Computed values

Q: What does PBE give for TmCo3B2 [No. 191]?
A: The volume is 10.7 Å3/atom.
Experimentally, TmCo3B2 (P6/mmm) has a volume of 10.85 Å³/atom (diffraction).